Compound  Symmetry  System  expt.  Method  Remark  Result
C28H22O2S4  P2_1/c  under 0.5 GPa pressure  C28H22O2S4 (P21/c) at ambient pressure: volume = 10.96 Å³/atom (173 K, diffraction)  HSE06+D3(BJ)  doubtful: the cell isn't fully relaxed  volume 10.2 Å³/atom
InAl3As3P  Amm2  shear strain of +3% between the [100] and [001] directions  -  HSE06  -  calculated band gap 1.69 eV
ZrTiWTe6  P-31m  -  -  HSE06  doubtful: it includes the strain energy of another functional's geometry  energy of formation -0.54 eV/atom
C6H2F4O2  P2_1/c  -  -  r2SCAN+D3(BJ)  -  volume 10.4 Å³/atom
C3H12InN  R3m  under 3 GPa pressure  -  GW (G₀W₀@PBEsol)  -  calculated band gap 6.84 eV
SnGe5S6  P2/m  -  -  LDA  doubtful: it includes the strain energy of another functional's geometry  energy of formation -0.42 eV/atom
MnFe3Si4  R3  -0.8% biaxial strain in the (0001) plane  -  MACE-MPA-0 (machine-learned potential)  -  volume 10.9 Å³/atom
Zr3Ge4  Cmcm  -  -  PBEsol  -  density of states within about 0.4 eV of the Fermi level 0.415 states/eV per atom
FeCoPt5  R3m  uniaxial [0001] strain of +1%  -  PBEsol  -  mean transverse strain -0.257 %
Cr2GeN  P6_3/mmc  -  -  MACE-MPA-0 (machine-learned potential)  -  lowest optical phonon at the zone centre (negative if imaginary) 53.24 cm⁻¹
Ge7Si  P-4m2  uniaxial [100] strain of -1%  -  LDA  -  volume 22.1 Å³/atom
CrN  I4/mmm  -  CrN (phase not stated): ordered moment = 2.36 μB (for Cr, 4.2 K, low-temperature distorted phase, neutron diffraction)  optB86b-vdW  -  density of states within about 0.4 eV of the Fermi level 0.789 states/eV per atom; largest spin moment on one atom 2.219 μB
InGa4P2N2Sb  Cm  under 5 GPa pressure  -  r2SCAN  -  volume 17.7 Å³/atom
UCo2Ni2Pb  Imm2  -  -  BEEF-vdW  doubtful: the average over energy may be far from the value at the Fermi level itself, and can even change the other way  density of states within about 0.2 eV of the Fermi level 1.382 states/eV per atom
CsMnOSe  P4/nmm  -  -  HSE06  not the ground state  largest spin moment on one atom 4.373 μB
GaLuO3  P2/m  -  -  r2SCAN  doubtful  hole mass (harmonic mean over directions) 2.499 m_e
Zn5CdSnO8  Immm  -  -  ωB97X  -  onset of strong absorption (10 per μm) 8.602 eV; reflectance at 589 nm 7.131 %; refractive index at 589 nm 1.729; extinction coefficient at 589 nm 0.000; refractive index at 193 nm 1.869; extinction coefficient at 193 nm 0.000
Ta3Nb2Fe  Cmmm  spins ferromagnetic  -  PBEsol  -  calculated band gap 0.00 eV
Nb3TiC2Sn2  P3m1  -  -  r2SCAN  -  elastic constant C33 270.5 GPa; elastic constant C44 102.3 GPa; Poisson's ratio (Hill average) 0.271; longitudinal speed of sound in a polycrystal 5.936 km/s; transverse speed of sound in a polycrystal 3.325 km/s; elastic Debye temperature 440.3 K
Cd3Mg5Se4Te4  R3m  -  -  PET-OMat-S (machine-learned potential)  -  elastic constant C44 11.19 GPa; Poisson's ratio (Hill average) 0.345; longitudinal speed of sound in a polycrystal 3.638 km/s; transverse speed of sound in a polycrystal 1.768 km/s; elastic Debye temperature 187.3 K
GeSi5  C222  -  -  r2SCAN  -  mean electron mass 0.33 m_e
BaLuCuS2Te  Cmcm  -  -  N12  doubtful: it includes the strain energy of another functional's geometry  energy of formation -1.38 eV/atom
Na2Ga2SeTe3  Fmm2  -  -  GLLB-SC  -  mean electron mass 0.25 m_e
C4S6  P21/c  -  -  mTASK  -  calculated smallest direct gap 2.568 eV